Calculated properties

According to GFN1-xTB (tight binding), NbW3S4Se4 [Pm, #6] (uniaxial [010] strain of -1.5%) has a volume of 17.4 Å³ per atom.

According to GGA-PBEsol, Cu2ZnGeTe4 [I-4] (+1.6% biaxial strain in the (001) plane) has a volume of 26.9 Å³ per atom.

At the PBEsol+D3 level, ordered Mg0.5Cd0.5Te [R3m, #160] shows a volume of 33.4 Å³ per atom.

At the DFT-LDA level, CdSc2S4 [Aem2] shows a volume of 24.5 Å³ per atom.

At the r²SCAN level, ordered W0.8Mo0.2N [Cm, #8] shows a volume of 10.2 Å³ per atom.

According to rev-vdW-DF2, gallium nitride [P63/mmc, #194] (at p = 2 GPa) has a volume of 14.7 Å³ per atom. As measured, GaN (P63mc) at ambient pressure has a volume of 11.52 Å³/atom (diffraction).

At the MACE-MPA-0 (machine-learned potential) level, Ti4VCN4 [R3m] (-1% uniaxial strain along [0001]) shows a volume of 9.4 Å³ per atom.

At the DFT-LDA level, HgMn5Se2Te4 [P3m1, #156] shows a volume of 28.4 Å³ per atom.

According to MACE-MPA-0 (machine-learned potential), LaLuO3 [P3m1] has a volume of 14.7 Å³ per atom.

According to MACE-MPA-0 (machine-learned potential), IrMoO5 [Amm2] (+3% biaxial strain in the (001) plane) has a volume of 14.3 Å³ per atom.

According to GGA-PBE, Ta2TiC3 [Immm] has a volume of 10.9 Å³ per atom.

According to WC, GaBNP [P3m1, #156] has a volume of 11.9 Å³ per atom.